Simulation summary

[r2SCAN] ZnScCrS4 in Imma: density = 3.58 g/cm³, energy above competing phases = 30 meV/atom, cohesive energy = 4.40 eV/atom
[r²SCAN+rVV10] BaPtSn3 in I4mm: calculated band gap = 0.00 eV
[r2SCAN] Ga10Ge2O19 in Pm: magnetic moment = 0.00 μB/atom
[HSE06] InTaO4 in C2/m: volume = 14.2 Å³/atom [measured: InTaO4 (P2/c): volume 11.98 Å³/atom (diffraction)]
[r²SCAN+rVV10] indium germanate in P2_1/c: formation energy = -1.87 eV/atom
[r2SCAN] ZnGaAlTe4(100) surface in I-4: surface energy = 0.39 J/m2
[r2SCAN] weberite lead antimonate in Ima2: shear modulus = 73 GPa, Young's modulus = 185 GPa
[r2SCAN] Co4InGe6(001) surface in I-42m, no spin: work function = 4.90 eV
[HSE06] Si3As4 in P-43m: calculated band gap = 0.94 eV
[r2SCAN] Bi5In2O12 in C2/m: formation energy = -1.27 eV/atom
[r2SCAN] Sc4SeS2(10-17) surface in R-3m (remark: on (10−17), next to Sc): barrier to splitting adsorbed NH3 in r2SCAN = 0.64 eV, energy of NH3's fragments side by side in r2SCAN = -2.84 eV, transition-state energy for splitting NH3 in r2SCAN = -0.352 eV
[r²SCAN+rVV10] BaAs2P in C2/m: magnetic moment = 0.00 μB/atom
[r²SCAN, initial state alone] CaGa2Te4 in Cccm, element: Te: mean initial-state estimate of the Te 3d5/2 binding energy = 571.20 eV, range of the initial-state estimates of Te 3d5/2 over the sites = 0.01 eV
[derived from HSE06, and from the study of self-trapping (r²SCAN+rVV10, with the carrier's self-interaction removed), with any spin-orbit correction] Zn2SiO4 in I-42d: calculated band gap, with any spin-orbit shift, less the depth of the self-trapped hole's level = 3.29 eV
[BEEF-vdW, on RPBE's structures] B19 VPt(001) surface in Pmma: adsorption energy of O by BEEF-vdW = -1.23 eV
[r2SCAN] Ti2Mn3Ge in P63/mmc, (10-12) surface: surface energy = 1.98 J/m2
[PBEsol] orthorhombic Y2TiO5 in Pnma: density = 4.82 g/cm³, energy above competing phases = -17 meV/atom
[r²SCAN+rVV10] Cu7Ti10S20 in Cm (remark: with most of the surface rearranged): elongation of the equilibrium shape = 1.08, flatness of the equilibrium shape = 1.045, share of the equilibrium shape on its main form of face = 57 %, mean surface energy of the equilibrium shape = 0.64 J/m², formation energy of a 5 nm particle = -1.153 eV per atom, sphericity of the equilibrium shape = 0.85
[r2SCAN] TiVC in Pnma: formation energy = -0.62 eV/atom
[r2SCAN] Ta2Ge in I4/mcm: mean energy of a set of vacancies = 1.83 eV
[r2SCAN] Co2NiGe2(211) surface in Pmma: surface energy = 1.77 J/m2
[r2SCAN] YCo3B2 in P6/mmm: formation energy = -0.40 eV/atom
[r2SCAN] ditantalum silicide(211) surface in I4/mcm: surface energy = 2.72 J/m2
[r²SCAN+rVV10] In3AlAs4 in P-43m: volume = 26.6 Å³/atom